* PbAl2O4 [Cmcm]: DD-RSH-CAM with spin-orbit coupling calculated band-gap energy 5.39 eV
* GdMg7Hg24SbTe31 [R3m]: HSE06 calculated band-gap energy 0.77 eV
* MgTa10O26 [Pc]: HSE06 calculated band-gap energy 4.00 eV
* SrCu2SiSe4 [I-42m]: HSE06 with spin-orbit coupling calculated band-gap energy 1.70 eV
* Ba7LaCoFe3S16 [Pm]: HSE06 calculated band-gap energy 0.00 eV
* Ba3SrGa2Sb2O12 [Pn-3m]: r²SCAN calculated band-gap energy 1.34 eV
* Cu3Be2B3Te8 [Pc]: HSE06 calculated band-gap energy 1.70 eV
* Be4As2O [I-42d]: HSE06 calculated band-gap energy 1.01 eV
* BeIn2O4 [Pnma]: G0W0 with spin-orbit coupling calculated band-gap energy 4.11 eV
* InSbF6 [R-3]: HSE06 calculated band-gap energy 4.55 eV
* RaSi [P2_12_12_1]: HSE06 calculated band-gap energy 0.13 eV
* Dy15Mg2I16Cl31 [P1]: HSE06 (remark: 4f levels left out) calculated band-gap energy 2.64 eV
* Rh3Cu2Al4 [I4/mmm]: revTPSS calculated band-gap energy 0.00 eV
* trigonal Se [P3121]: DD-r²SCANH with spin-orbit coupling calculated band-gap energy 1.52 eV [expt.: band gap 1.8 eV (0 K)]
* Cd2TaN3 [Cmc2_1]: HSE06 calculated band-gap energy 2.23 eV
* Na3Al2H9 [P6_3/m]: HSE06 calculated band-gap energy 3.76 eV
* HfO2 [Pca2_1]: DD-r²SCANH with spin-orbit coupling calculated band-gap energy 6.83 eV [expt.: HfO2 (phase not stated): band gap 5.5 eV (approximate)]
* AgMgPS4 [Pna2_1]: HSE06 calculated band-gap energy 3.39 eV
* CaCdZn2F8 [I-4]: HSE06 calculated band-gap energy 6.64 eV
* monoclinic CaGa2O4: r²SCAN calculated band-gap energy 3.79 eV
* CsWS3 [Immm]: HSE06 calculated band-gap energy 2.45 eV
* Ti3C2O [P-3m1]: r²SCAN calculated band-gap energy 0.00 eV
* Ca11PbO12 [P-3m1]: HSE06 calculated band-gap energy 3.21 eV
* Be7H12F2 [P32]: HSE06 calculated band-gap energy 7.25 eV
* RbLiMg2Al2V4Si16O48 [P-1]: HSE06 calculated band-gap energy 4.66 eV
* Bi2MoO6 [P2_1]: HSE06 calculated band-gap energy 3.16 eV [expt.: Bi2MoO6 (orthorhombic Aurivillius, Pca21): band gap 2.54 eV (powder, UV-vis diffuse reflectance)]
* Yb3Ga2As2S2 [R-3m]: HSE06 calculated band-gap energy 0.60 eV
* ThGeO4 [I41/amd]: HSE06 calculated band-gap energy 5.84 eV
* Ti2W3O13 [C2221]: r²SCAN+U calculated band-gap energy 0.00 eV
* Nd4O5Se [P-3m1]: HSE06 (remark: 4f levels left out) calculated band-gap energy 3.25 eV
* NbWTe4 [Pmn21]: r²SCAN+rVV10 calculated band-gap energy 0.00 eV
* Pb3Zr2TiO9 [P3m1]: G0W0 with spin-orbit coupling calculated band-gap energy 4.42 eV